formula & symmetry & system & lab value & theory & remark & result \\
\hline
monoclinic NaNiO$_2$ & - & - & volume 9.98 Å³/atom (diffraction) & PET-OMat-S (machine-learned potential) & not the ground state & V/N 10 A^3/atom \\
Ba$_3$Ru$_2$O$_7$ & I4/mmm & [001] axis strained uniaxially by -1% & - & PBEsol & - & V/N 14 A^3/atom \\
In7P5As2 & R3m & +1.5% biaxial strain in the (0001) plane & - & PBE & - & perpendicular strain ε$_⊥$ along the (0001) normal -0.809 % \\
Te & C2/m & pressurized to 0.5 GPa & Te (P3121) at ambient pressure: band gap 0.33 eV & PBEsol & - & computed band gap E$_g$ 0.0 eV \\
Sc$_2$PbSnO$_6$ & R$\bar{3}$ & - & - & SevenNet-l3i5 (machine-learned potential) & - & elastic modulus C$_{44}$ 46.30 GPa; isotropic Poisson ratio (VRH) 0.295; longitudinal acoustic velocity (polycrystalline average) 5.651 km/s; transverse acoustic velocity v$_T$ in polycrystalline form 3.046 km/s; θ$_D$ from the mean sound velocity 414.4 K \\
GaSb & I$\bar{4}$m2 & - & - & PW91 & doubtful: it includes the strain energy of another functional's geometry & energy relative to wurtzite 185.6 meV/atom \\
MgPdTe$_4$ & P2$_1$/c & - & - & PBE & - & near-Fermi-level density of states (DOS, window half-width ≈ 0.4 eV) 0.457 states/eV per atom \\
SrPbP & P$\bar{6}$m2 & - & - & PET-OMat-S (machine-learned potential) & without LO-TO splitting & maximum zone-center phonon frequency (no LO-TO splitting) 171 cm-1 \\
LaScO$_3$ & C2/m & pressurized to 12 GPa & LaScO3 (Pnma) at ambient pressure: volume 13.31 Å³/atom (diffraction) & PBE & - & V/N 13 A^3/atom \\
PbTi$_2$SnO$_6$ & P4/mmm & - & - & PBE & - & m$_h$* (harmonic average over directions) 0.420 m_e \\
Cs3LiGe4 & Pnma & - & - & PBEsol & - & mass per unit volume 4.245 g/cm³; avg. NN distance r$_{NN}$ 2.994 Å; unit-cell parameter a 8.070 Å; lattice parameter b 10.09 Å; unit cell dimension c 13.38 Å; Cs-site bond distance averaged over the first neighbor shell 4.032 Å \\
KBiS$_2$ & R$\bar{3}$m & in the TlBiS$_2$ lattice & - & revPBE & without LO-TO splitting & maximum zone-center phonon frequency (no LO-TO splitting) 240 cm-1 \\
face-centered cubic Pd & - & - & bulk modulus 180 GPa (fcc) & PBE & - & bulk elastic modulus 169 GPa \\
cubic SrMoO$_3$ & Pm$\bar{3}$m & in the BaMoO$_3$ lattice & unstrained SrMoO3 (cubic perovskite, Pm-3m): shear modulus 70 GPa & PBE & - & near-Fermi-level density of states (DOS, window half-width ≈ 0.2 eV) 0.407 states/eV per atom; Voigt–Reuss–Hill shear modulus 68.30 GPa; aggregate Young's modulus Y (VRH) 177.1 GPa; elastic modulus C$_{11}$ 253.3 GPa; elastic modulus C$_{12}$ 90.87 GPa; elastic modulus C$_{44}$ 60.82 GPa \\
Au3Ag2In2Sb3 & C2/m & - & - & PBEsol & - & formation energy per atom 0.0 eV atom⁻¹ \\
PtTe & R$\bar{3}$m & -3.6% equibiaxial strain in (10$\bar{1}$0) & - & r2SCAN+D3(BJ) & - & near-Fermi-level density of states (DOS, window half-width ≈ 0.2 eV) 0.450 states/eV per atom; average Fermi velocity 8.487 10⁵ m/s; E(ε) − E(0) 18.56 meV/atom; half-trace of the in-plane stress tensor (compression negative) -3.628 GPa \\
ZnSnO$_3$ & C2/m & - & ZnSnO3 (R-3): band gap 3.7 eV (powder, optical absorption) & HSE06@PBE & - & computed band gap E$_g$ 2.3 eV \\
ordered In$_{0.5}$Ga$_{0.5}$P$_{0.75}$As$_{0.25}$ & R3m & +3% biaxial strain parallel to (0001), zero out-of-plane strain & - & PBEsol & - & avg. NN distance r$_{NN}$ 2.475 Å; shortest bond length from As to its first coordination sphere 2.466 Å; largest As–ligand distance in the first coordination shell 2.598 Å \\
Sb$_2$SeTe$_2$ & R3m & [11$\bar{2}$0] axis strained uniaxially by -1% & - & r2SCAN+D3(BJ) & - & unit-cell parameter a 4.193 Å; unit cell dimension c 30.26 Å; mass per unit volume 6.289 g/cm³; avg. NN distance r$_{NN}$ 2.939 Å; shortest bond length from Sb to its first coordination sphere 2.813 Å; largest Sb–ligand distance in the first coordination shell 3.172 Å \\
Hf$_3$GeO$_8$ & P4/mmm & - & - & HSEsol & - & computed band gap E$_g$ 1.1 eV \\
TaW$_2$N$_3$ & P$\bar{6}$m2 & - & - & PET-OMat-S (machine-learned potential) & - & Voigt–Reuss–Hill shear modulus 147.6 GPa; aggregate Young's modulus Y (VRH) 387.0 GPa; elastic modulus C$_{11}$ 585.4 GPa; elastic modulus C$_{12}$ 189.5 GPa; elastic modulus C$_{13}$ 240.7 GPa; elastic modulus C$_{33}$ 562.1 GPa \\
LaGeNO$_2$ & Pmma & - & - & MACE-MPA-0 (machine-learned potential) & - & bulk elastic modulus 165 GPa \\
Mg$_5$ZnO$_6$ & Cmmm & pressurized to 5 GPa & - & r2SCAN & - & m$_h$* (harmonic average over directions) 0.827 m_e \\
ordered PbS$_{0.5}$Te$_{0.25}$Se$_{0.25}$ & Pm & - & - & r2SCAN & - & conduction-band effective mass 0.29 m_e \\
InGa2AlSb4 & Pmm2 & - & - & r2SCAN & - & computed band gap E$_g$ 0.5 eV \\
NbWV2Se8 & P3m1 & at 6 GPa & - & PBE & - & magnetic moment 0.1 μB per atom \\
GeS & R3m & - & GeS (Pnma): volume 20.54 Å³/atom (diffraction) & PBEsol & - & V/N 19 A^3/atom \\
NbCd3 & Pm-3m & - & volume 18.72 Å³/atom (diffraction) & r2SCAN & - & V/N 20 A^3/atom \\
Ti$_2$Ni$_2$InP & R3m & - & - & PBE & - & minimum optical phonon frequency ω$_{min}$ at the Γ point (imaginary modes negative) 122.7 cm-1 \\
YScTa$_2$O$_8$ & P2 & [100] axis strained uniaxially by +0.75% & - & LDA & - & conduction-band effective mass 2.16 m_e \\
cotunnite HfO2 & Pnma & - & HfO2 (monoclinic, P21/c): smallest direct gap 5.61 eV (powder, 300 K, diffuse reflectance) & PBE0@PBE & - & computed direct band gap 5.863 eV \\
ordered Hf$_{0.25}$Zr$_{0.25}$Ti$_{0.5}$O$_2$ & C2/m & [001] axis strained uniaxially by -0.75% & - & PBE & - & unit-cell parameter a 9.542 Å; lattice parameter b 6.247 Å; unit cell dimension c 4.715 Å; mass per unit volume 5.830 g/cm³; avg. NN distance r$_{NN}$ 1.999 Å; shortest bond length from Hf to its first coordination sphere 2.067 Å \\